Within DD-r2SCANH+SOC, CaAl2O4 [Fd-3m, #227] is found to have a computed smallest direct gap of 8.062 eV.

Within HSE, Na2InBiIBr5 [P1] is found to have a computed smallest direct gap of 2.516 eV.

Within DSH, Ca3AsFBr2 [P4/mmm] is found to have a computed smallest direct gap of 3.568 eV.

Hg4CdS5 [I-4m2, #119] was studied in HSE, where its computed smallest direct gap equals 0.676 eV and its hole mass (harmonic mean over directions) equals 0.175 m_e.

Within HSE, lime (CaO) (biaxially strained by +2% in the (110) plane) is found to have a computed smallest direct gap of 5.614 eV. Experimentally, unstrained CaO (NaCl structure, Fm-3m) has a smallest direct gap of 6.88 eV (2 K, at X).

Within vdW-DF-cx, Ba2Lu2O5 [P4/mmm] (at 8 GPa) is found to have a computed smallest direct gap of 2.058 eV.

AgC2N3 [Cmcm, #63] was studied in RS-DDH, where its computed smallest direct gap equals 4.994 eV.

beta-CuCNS [P63mc, #186] (shear strain of +3.6% between the [0001] and [1-100] directions) was studied in HSE, where its computed smallest direct gap equals 3.619 eV. Measurements on CuCNS (rhombohedral beta-CuCNS, R3m) find a smallest direct gap of 3.84 eV (film, UV-vis absorption).